Computed values

orthorhombic Be₂ZnO₃ (Cmc2₁) | DFT-r2SCAN | self-trapped hole (STH) binding energy 0.41 eV | self-trapped hole level depth 1.14 eV
cubic Sc₂GeSe₄ (Fd3̄m) | r²SCAN+rVV10 | D_calc 4.46 g/cm³ | energy relative to competing phases 88 meV/atom | E_coh per atom 4.72 eV/atom
K3BaSc4AsSe7 (Cm) | DFT-r2SCAN | D_calc 4.18 g/cm³ | energy relative to competing phases 64 meV/atom | E_coh per atom 4.42 eV/atom
ZrNi4Si2 (P42/mnm) | DFT-r2SCAN | formation enthalpy -0.67 eV/atom
orthorhombic Ni₁₁Mo₃C₂ (Cmmm) | DFT-r2SCAN | D_calc 8.90 g/cm³ | energy relative to competing phases 181 meV/atom | E_coh per atom 5.06 eV/atom | DOS at the Fermi level 0.92 per eV per atom
Ba3Zr2S7 (Cmcm) | DFT-HSE06 | calculated minimum direct energy gap 1.78 eV; vs measured: Ba3Zr2S7 (P42/mnm): band gap 1.28 eV (single crystal, 295 K, photoluminescence peak)
tetragonal B₅AsP₄ (I4̄) | r²SCAN+rVV10 | compression modulus 166 GPa
triclinic Al₆Zn₂Cu₃Li₃SeS₁₃ (P1) | DFT-HSE06 | calculated energy band gap 3.28 eV
cubic SnOsRuMn (F4̄3m) | DFT-r2SCAN | G-modulus 111 GPa | Young's modulus (Y) 286 GPa
tetragonal NbTaHf₂C₄ (100) (I4̄m2) | DFT-r2SCAN | surface energy per unit area 1.69 J/m2
cubic In₃BiO₆ (Ia3̄), carriers: electrons | DFT-HSE06 | smallest vertical energy difference, up to 5 eV, between the electron band and the next band near the conduction band edge in HSE06 0.78 eV
orthorhombic La₃GeTe₂ (Fddd) | r²SCAN+rVV10 | formation enthalpy -1.66 eV/atom
tetragonal IrBaAs₃ (100) (I4mm) | DFT-r2SCAN | surface energy per unit area 0.53 J/m2
monoclinic SbSeO₃F₃ (C2/m) | vdW-DF-cx | D_calc 3.93 g/cm³ | energy relative to competing phases -6 meV/atom
MgBeSn2P4 (I-4) | r²SCANh | calculated energy band gap 1.98 eV
SrPtO3 (Pnma) | DFT-r2SCAN | G-modulus 63 GPa | Young's modulus (Y) 162 GPa
monoclinic Ca₃Ba₃Li₈Si₄N₁₂ (P2) | r²SCAN+rVV10 | magnetization M 0.00 μ_B/atom
tetragonal ordered Ga₀.₅Al₀.₅ (P4/nmm) | DFT-r2SCAN | formation enthalpy 0.09 eV/atom
orthorhombic TaCs₃Te₄ (Pnma) | r²SCAN+rVV10 | compression modulus 13 GPa
tetragonal ReTi₆O₁₄ (P4̄2₁m) | DFT-r2SCAN | formation enthalpy -3.05 eV/atom
orthorhombic Ti₂Si (Pnma) | DFT-r2SCAN | G-modulus 75 GPa | Young's modulus (Y) 190 GPa
triclinic Pb₂BF₇ (P1̄) | r²SCAN+rVV10 | G-modulus 11 GPa | Young's modulus (Y) 31 GPa
CsCuSnO3 (C2/c), (010) surface | HSE06, as a correction to r²SCAN+rVV10 | IP_HSE06 3.48 eV | hybrid-functional (HSE06) electron affinity at the most stable facet 1.31 eV
pyrochlore Mn₂Tl₂O₇ | DFT-r2SCAN | G-modulus 89 GPa | Young's modulus (Y) 232 GPa